According to PBE, Al4GaInN6 (#8) ((010) in-plane biaxial strain of -2%) has a calculated band gap of 2.42 eV.
According to PBEsol, SnSi3Ge4 (#38) (biaxially strained by +2.4% in the (001) plane, cell otherwise fixed) has an E(ε) − E(0) of 12.35 meV/atom and a ⟨σ∥⟩ (tension positive) of 3.514 GPa.
According to PBE, TiMo2N3 (P-3m1) has a unit-cell parameter a of 2.861 Å, a c-axis length of 16.83 Å, a density of 7.846 g/cm3 and a mean NN distance of 2.157 Å.
According to LDA, NbP (niobium phosphide) (#62) (in the WP lattice) has a DOS near EF (about ±0.2 eV) of 0.330 states/eV per atom.
Experiment gives KTaO3 (Pm-3m) a density of 7.012 g/cm³ (cubic perovskite) and a = 3.989 Å (perovskite, cubic, 298 K). At the r2SCAN level, perovskite potassium tantalate (initial space group P4/mbm) shows a density of 6.976 g/cm3, a mean NN distance of 2.163 Å, a unit-cell parameter a of 3.996 Å and a shortest Ta–X distance (X any atom) of 1.998 Å.
At the rev-vdW-DF2 level, AgCoTe4 (#10) shows a DOS near EF (about ±0.2 eV) of 0.572 states/eV per atom.
At the PET-OMAD-S (machine-learned potential) level, SnSi4C5 (#119) (biaxially strained by +3% in the (100) plane, cell otherwise fixed) shows an E(ε) − E(0) of 30.04 meV/atom and a ⟨σ∥⟩ (tension positive) of 13.31 GPa.
At the PBEsol level, AlGaCu2O4 (#164) ((10-10) in-plane biaxial strain of +2.4%) (remark: without LO-TO splitting) shows a maximum zone-center phonon frequency (no LO-TO splitting) of 738 cm-1.
According to r2SCAN, Cr2Te3 (chromium(III) telluride) (#163) (remark: doubtful: it includes the strain energy of another functional's geometry) has an E_form of -0.44 eV atom⁻¹.
In experiments on unstrained KNbO3 (orthorhombic perovskite, Amm2), the highest zone-centre phonon is 601 cm⁻¹ (ceramic, Raman). At the PBEsol level, KNbO3 (potassium niobate) (#99) (uniaxial strain ∥ [110]: -1.5%) (remark: without LO-TO splitting) shows a maximum zone-center phonon frequency (no LO-TO splitting) of 595 cm-1.
At the PBE level, a two-dimensional structure of BiCl3 (bismuth chloride) shows a lowest zone-center optical phonon frequency (negative if imaginary) of 40.24 cm-1.
At the MACE-MPA-0 (machine-learned potential) level, AlGa2InO6 (#146) (remark: without LO-TO splitting) shows a maximum zone-center phonon frequency (no LO-TO splitting) of 647 cm-1.
At the MACE-MPA-0 (machine-learned potential) level, W2TaGeSi5 (Cm) shows a K0 of 244 GPa.
According to PBE, TiCoNi2Al2 (P3m1) (+3% biaxial strain in the (0001) plane) has a DOS near EF (about ±0.2 eV) of 0.853 states/eV per atom, an E(ε) − E(0) of 23.00 meV/atom and a ⟨σ∥⟩ (tension positive) of 9.583 GPa.
Experimentally, unstrained TlTaS3 (chain structure of edge-sharing double octahedra, Pnma) has a band gap of 0.78 eV (powder, optical measurement). According to r2SCAN, TlTaS3 (Pnma) (+1.5% uniaxial strain along [100]) has a calculated direct band gap of 0.811 eV.
At the WC level, Nb2TaHfSi4 (#47) (remark: doubtful: it includes the strain energy of another functional's geometry) shows an E_form of -0.38 eV atom⁻¹.
According to MACE-MPA-0 (machine-learned potential), ZnSn5O6 (Cm) has an E_form of -1.38 eV atom⁻¹.
According to GFN1-xTB (tight binding), SiGe5C2 (#156) has a calculated band gap of 0.00 eV.
At the r2SCAN level, Ni6BSi2 (#189) ((10-10) in-plane biaxial strain of +1.6%) shows a DOS near EF (about ±0.2 eV) of 0.411 states/eV per atom.
According to PET-OMAD-S (machine-learned potential), WZr2HfN4 (#156) (at 4.5 GPa) has a cell volume per atom of 11.0 Å3/atom.
According to LDA, SnMnCaO4 (#74) (uniaxial strain ∥ [100]: +2%) (remark: doubtful) has a DOS near EF (about ±0.4 eV) of 0.157 states/eV per atom and a spin polarization near the Fermi level of 57.87 %.
According to PBE+D3, orthorhombic Tl-2201 (#64) ((001) in-plane biaxial strain of -2.4%) has a DOS near EF (about ±0.4 eV) of 0.155 states/eV per atom, an E(ε) − E(0) of 9.023 meV/atom and a ⟨σ∥⟩ (tension positive) of -3.787 GPa.
According to LDA, SnWO5 (I4mm) (remark: doubtful) has a cell volume per atom of 18.4 Å3/atom.
According to PET-OMAD-S (machine-learned potential), Mg2GaVP4 (I-4) (+1% biaxial strain in the (100) plane) (remark: without LO-TO splitting) has a maximum zone-center phonon frequency (no LO-TO splitting) of 417 cm-1.
At the PBEsol level, ZnCdO2 (#160) (at 6 GPa) (remark: without LO-TO splitting) shows a maximum zone-center phonon frequency (no LO-TO splitting) of 580 cm-1.
At the PBE0@PBE level, Ge3Sn3N8 (#146) shows a calculated direct band gap of 2.080 eV.
According to MACE-MPA-0+D3(BJ) (machine-learned potential), GaInO3 (#167) has an E_form of -1.85 eV atom⁻¹.
At the PBEsol level, NbTaScYO8 (#3) (-3.6% [001] uniaxial strain, lateral dimensions fixed) shows a hole conductivity effective mass (directional harmonic mean) of 1.784 mₑ, an E(ε) − E(0) of 14.45 meV/atom and a uniaxial stress (tension positive) of -10.58 GPa.
As measured, ZrO2 (P42/nmc) has a band gap of 5.8 eV (tetragonal). At the PBEsol level, ZrO2 (zirconia) (#137) shows a calculated band gap of 3.98 eV.
According to PBE+D3(BJ), ReMo2WS8 (#187) ((0001) in-plane biaxial strain of +1.2%) has a DOS near EF (about ±0.4 eV) of 0.266 states/eV per atom, an E(ε) − E(0) of 3.153 meV/atom and a ⟨σ∥⟩ (tension positive) of 2.519 GPa.
According to SCAN, GaIn5P6 (#156) (uniaxial strain ∥ [0001]: +1.5%) has an electron effective mass m* of 0.08 mₑ.
In the lab, Ag (Fm-3m) shows a bulk modulus of 100 GPa (fcc). At the SevenNet-0 (machine-learned potential) level, 3C-silver shows a K0 of 91 GPa.